Computed values

[GW (G₀W₀@PBE)] MgIn3 (space group Pm-3m): density of states within about 0.2 eV of the Fermi level = 0.405 states/eV per atom
[HSE12s+SOC] Al4 Ir1 Ni2 Pt1 (space group I4mm), under uniaxial strain of -1.5% in the [110] direction: density of states within about 0.2 eV of the Fermi level = 0.285 states/eV per atom
[HSE06 hybrid DFT] Co2 Cu3 Pt2 (space group C2/m), +1.5% biaxial strain parallel to (001): density of states within about 0.2 eV of the Fermi level = 0.296 states/eV per atom, spin polarisation near the Fermi level = -24.37 %, largest spin moment on one atom = 2.356 μB
[DFT-LDA] Mo2Co2Al (space group Immm), on the lattice of Ti2Co2Al: density of states within about 0.2 eV of the Fermi level = 1.020 states/eV per atom
[HSE12] Cu1 V1 (space group Pm-3m), using the VRu cell parameters: density of states within about 0.2 eV of the Fermi level = 0.271 states/eV per atom, mean Fermi velocity = 2.705 10⁵ m/s, shear modulus (Hill average) = 41.06 GPa, Young's modulus (Hill average) = 112.9 GPa, elastic constant C11 = 167.8 GPa, elastic constant C12 = 140.8 GPa
[r2SCAN+SOC] Po1 Zr1 (space group P63/mmc): density of states within about 0.2 eV of the Fermi level = 0.328 states/eV per atom
[r2SCAN meta-GGA] Ba2 O6 Y1 Zr1 (space group C2/m), at 15 GPa (remark: doubtful: the average over energy may be far from the value at the Fermi level itself, and can even change the other way): density of states within about 0.2 eV of the Fermi level = 1.036 states/eV per atom
[SCAN] AuInSn (space group P4mm), at 4 GPa (remark: doubtful: the k-mesh, or the interpolation on it, may be too coarse): density of states within about 0.2 eV of the Fermi level = 0.451 states/eV per atom
[r2SCAN meta-GGA] Cu3 Ta2 Ti2 (space group P3m1): density of states within about 0.2 eV of the Fermi level = 1.028 states/eV per atom
[r2SCAN+rVV10] Ag2 Ca1 Si2 (space group I4/mmm), +2.4% biaxial strain parallel to (100): density of states within about 0.2 eV of the Fermi level = 0.281 states/eV per atom, energy relative to the unstrained cell = 11.42 meV/atom, mean in-plane stress, positive in tension = 3.827 GPa
[OFR2] Cu4 Ti3 (space group I4/mmm), -1.2% biaxial strain parallel to (001): density of states within about 0.2 eV of the Fermi level = 0.432 states/eV per atom, spin polarisation near the Fermi level = -2.52 %, largest spin moment on one atom = 0.367 μB [observed: unstrained Cu4 Ti3 (I4/mmm): ordered moment 0.17 μB (single crystal, for Ti, 5 K, single-crystal neutron diffraction)]
[LDA (VWN)] Cu1 Pt1 Zr4 (space group I422): density of states within about 0.2 eV of the Fermi level = 1.127 states/eV per atom
[r2SCAN meta-GGA] Al2 In1 (space group P-3m1), -2% biaxial strain parallel to (0001): density of states within about 0.2 eV of the Fermi level = 0.395 states/eV per atom, mean Fermi velocity = 13.27 10⁵ m/s, mean in-plane stress, positive in tension = -2.696 GPa
[HSE06 hybrid DFT] L12 Fe3Pt (space group Pm-3m), +1% biaxial strain parallel to (111): density of states within about 0.2 eV of the Fermi level = 0.228 states/eV per atom, spin polarisation near the Fermi level = -35.06 %, largest spin moment on one atom = 3.197 μB [observed: unstrained Fe3Pt (ordered fcc, Pm-3m): ordered moment 2.7 μB (for Fe)]
[HSE03+SOC] Fe2 Ge2 La3 (space group Immm): density of states within about 0.2 eV of the Fermi level = 0.513 states/eV per atom
[OFR2] Ni1 Ru2 Si2 (space group P3m1): density of states within about 0.2 eV of the Fermi level = 0.851 states/eV per atom
[v2-sregTM] Al1 Ga1 Te2 (space group P4/nmm), -0.5% biaxial strain parallel to (001) (remark: doubtful: the k-mesh, or the interpolation on it, may be too coarse): density of states within about 0.2 eV of the Fermi level = 0.437 states/eV per atom
[HSEsol] Co2 Cu3 Pd2 (space group Imm2): density of states within about 0.2 eV of the Fermi level = 0.293 states/eV per atom, spin polarisation near the Fermi level = -31.19 %, largest spin moment on one atom = 2.394 μB
[vdW-DF-C09] IrPtCu2Al2 (space group Fmm2): density of states within about 0.2 eV of the Fermi level = 0.493 states/eV per atom
[optB88-vdW] Zr3S3Se2Te (space group P3m1): density of states within about 0.2 eV of the Fermi level = 0.183 states/eV per atom
[DFT (PBEsol)] BaZnGa2 (space group Cmcm), on the lattice of SrZnGa2: density of states within about 0.2 eV of the Fermi level = 0.269 states/eV per atom
[HSE12] InZrN2 (space group P4/mmm), on the lattice of YZrN2: density of states within about 0.2 eV of the Fermi level = 0.218 states/eV per atom, mean Fermi velocity = 10.16 10⁵ m/s
[vdW-DF3-opt2] B3 In1 N3 P1 (space group Amm2), at 6 GPa: density of states within about 0.2 eV of the Fermi level = 0.323 states/eV per atom
[DFT-LDA] SrAuAl2Ge (space group I4mm), on the lattice of SrAuIn2Ge: density of states within about 0.2 eV of the Fermi level = 0.308 states/eV per atom